Compound & Space group & Case & Functional & Remark & Result & measured \\
\hline
Sb$_2$RuFeO$_6$ & #146 & - & DFT-PBEsol & - & density 6.765 g/cm³; mean distance to the nearest neighbour 2.018 Å; lattice constant a 5.568 Å; lattice constant c 13.61 Å; mean distance from the Sb site to its 6 nearest neighbours 2.313 Å & - \\
Mg2CdZnS4 & P4mm & - & DFT-r2SCAN & - & hole mass (harmonic mean over directions) 0.459 m_e & - \\
HfCrSb$_2$ & #164 & - & DFT-PBEsol & - & magnetic moment 0.00 μB/atom & - \\
Ga$_2$InN$_3$ & #156 & - & PET-OMAD-S (machine-learned potential) & - & volume 12.7 Å³/atom & - \\
ordered Sr$_{0.5}$Ca$_{0.5}$ZrO$_3$ & #25 & - & HSE06@PBE & - & calculated band gap 5.27 eV & - \\
BiSbSe$_2$Te & - & two-dimensional structure & MACE-MPA-0 (machine-learned potential) & - & lowest optical phonon at the zone centre (negative if imaginary) 43.68 cm⁻¹ & - \\
Na2ReCl6 & Fm-3m & - & WC & doubtful: it includes the strain energy of another functional's geometry & formation energy -1.14 eV/atom & - \\
GaAlO$_3$ & #155 & biaxially strained by +1% in the (0001) plane & HSE06@PBE & - & calculated smallest direct gap 5.688 eV & GaAlO3 (alloy, R-3c): band gap = 6.45 eV (film, XPS energy-loss onset) \\
CaMnSe$_2$ & #141 & - & DFT (LDA) & - & largest spin moment on one atom 4.147 μB & - \\
TiSnSSe$_3$ & - & two-dimensional structure & LDA (VWN) & - & density of states within about 0.2 eV of the Fermi level 0.226 states/eV per atom & - \\
TaVN$_2$ & #174 & biaxially strained by -2% in the (0001) plane & DFT-PBE & - & density of states within about 0.4 eV of the Fermi level 0.250 states/eV per atom; energy relative to the unstrained cell 18.34 meV/atom; mean in-plane stress, positive in tension -13.79 GPa & - \\
HgTe & #154 & at 0.5 GPa & DFT-r2SCAN & - & lowest optical phonon at the zone centre (negative if imaginary) 20.71 cm⁻¹ & - \\
LiCrPBr & P3m1 & +3% biaxial strain in the (0001) plane & SevenNet-l3i5 (machine-learned potential) & - & energy relative to the unstrained cell 10.70 meV/atom; mean in-plane stress, positive in tension 2.950 GPa & - \\
ZrNb$_7$ & #10 & biaxially strained by -0.75% in the (100) plane & SevenNet-0 (machine-learned potential) & - & volume 18.7 Å³/atom & - \\
MgLa$_2$S$_4$ & #227 & at 1.5 GPa & DFT (LDA) & - & calculated band gap 1.21 eV & - \\
KLaV$_2$O$_7$ & #123 & - & PBE+U & - & formation energy -2.76 eV/atom & - \\
cubic PbTiO$_3$ & #221 & - & DFT-PBEsol & - & Poisson's ratio (Hill average) 0.278; longitudinal speed of sound in a polycrystal 6.208 km/s; transverse speed of sound in a polycrystal 3.440 km/s; elastic Debye temperature 497.6 K & PbTiO3 (perovskite, P4mm): Poisson's ratio = 0.2 (ceramic, approximate); PbTiO3 (P4mm): Debye temperature = 337 K (polycrystal, calorimetric, specific heat) \\
VO$_2$ & #87 & at 5 GPa & DFT-PBEsol & - & magnetic moment 0.33 μB/atom & - \\
ScTiN$_2$ & #59 & uniaxially strained by +2% along [010], zero transverse strain & PET-MAD-S 1.6 (machine-learned potential) & - & energy relative to the unstrained cell 5.828 meV/atom; uniaxial stress, positive in tension 8.827 GPa & - \\
HgMg$_2$Se$_3$ & #164 & with the lattice vectors of PbMg$_2$Se$_3$ & DFT-PBE & - & calculated band gap 0.00 eV & - \\
ordered In$_{0.5}$Ga$_{0.25}$Al$_{0.25}$N & #8 & uniaxial [100] strain of +1.5% & DFT-PBE & - & hole mass (harmonic mean over directions) 0.269 m_e; energy relative to the unstrained cell 1.800 meV/atom; uniaxial stress, positive in tension 2.943 GPa & - \\
Sc$_3$Zn & #221 & - & PET-OMat-S (machine-learned potential) & - & formation energy -0.10 eV/atom & - \\
ordered CoGe$_{0.5}$Si$_{0.5}$ & #4 & - & DFT-PBE & - & lattice constant a 4.535 Å; lattice constant b 4.537 Å; lattice constant c 4.551 Å; density 7.752 g/cm³; mean distance to the nearest neighbour 2.345 Å; β of the conventional cell 90.61 ° & - \\
ordered In$_{0.5}$Al$_{0.5}$Sb$_{0.5}$As$_{0.5}$ & #25 & - & GW (G0W0 from PBE) & - & calculated band gap 0.63 eV & - \\
IrMoO$_5$ & #38 & biaxially strained by +1.5% in the (001) plane & DFT-PBE & - & volume 13.5 Å³/atom & - \\
BaSnO$_2$ & #99 & - & rVV10 & doubtful & electron effective mass 0.71 m_e & - \\
ordered CdZr$_{0.5}$Ti$_{0.5}$O$_2$S & #107 & - & DFT-r2SCAN & doubtful: it includes the strain energy of another functional's geometry & formation energy -2.12 eV/atom & - \\
Mn2NiLiSb2 & R3m & - & PET-OMat-S (machine-learned potential) & without LO-TO splitting & highest zone-center phonon 462 cm-1 & - \\
Li$_4$InVO$_6$ & #8 & biaxially strained by +1% in the (001) plane & DFT-PBEsol & - & lattice constant a 5.649 Å; lattice constant b 10.03 Å; lattice constant c 4.904 Å; density 3.459 g/cm³; mean distance to the nearest neighbour 1.812 Å; shortest distance from O to its first shell of neighbours 1.699 Å & - \\
ordered Cd$_{0.5}$Hg$_{0.5}$S$_{0.5}$Se$_{0.5}$ & #156 & biaxially strained by +2% in the (0001) plane & LAK & - & energy relative to the unstrained cell 6.289 meV/atom; mean in-plane stress, positive in tension 1.733 GPa & - \\
SrCa$_2$F$_6$ & #139 & uniaxial [100] strain of -1.5% & PET-OMAD-S (machine-learned potential) & - & volume 14.0 Å³/atom & - \\
Zr$_2$TiMoSi$_8$ & #3 & uniaxial [100] strain of +2% & PET-OMat-S (machine-learned potential) & - & volume 15.3 Å³/atom & - \\